Simulation summary

* ZrTe (I41md): HSE06 hybrid DFT average volume per atom 23.8 A^3/atom [experiment: ZrTe (P-6m2): volume 23.68 Å³/atom (diffraction)]
* Rb2Li2TeSe (Imma): mBEEF (remark: doubtful) harmonic mean of the directional hole effective masses 0.997 m_e
* AgBC4N4 (P-43m), +1.5% uniaxial strain along [111]: HSE06 hybrid DFT theoretical direct band gap 6.084 eV
* CuHg3Al8 (Pm-3m): r2SCAN meta-GGA crystal density 6.485 g/cm^3, mean nearest-neighbour distance 2.553 Å, lattice parameter a 6.088 Å, average distance d_avg from Hg to the 8 nearest atoms 2.681 Å, average distance d_avg from Cu to the 8 nearest atoms 2.510 Å
* Ga7P3As3Sb (R3m), -1.2% uniaxial strain along [0001]: r2SCANh theoretical direct band gap 0.709 eV, E_strain 1.544 meV/atom, tension-positive uniaxial stress -1.853 GPa
* Nb2TeSe3 (P3m1): HSE06+D3(BJ) average volume per atom 20.9 A^3/atom
* ZnTiF6 (Fm-3m): MS1 formation enthalpy -3.00 eV atom⁻¹
* CdHgZn2S4 (Cm): DFT-LDA theoretical bandgap energy 0.83 eV
* In3Ga2AsSb4 (R3m): HISS+SOC (remark: doubtful: the gap is so narrow that the bands may be inverted) CBM effective mass 0.03 m_e
* Li5Pd (P-62m): vdW-DF3-opt2 formation enthalpy -0.19 eV atom⁻¹
* Ag2CuAl3 (P3m1): PET-MAD-S 1.6 (machine-learned potential) average volume per atom 15.5 A^3/atom
* In4AlP5 (Imm2): DFT-LDA (remark: doubtful: it includes the strain energy of another functional's geometry) formation enthalpy -0.29 eV atom⁻¹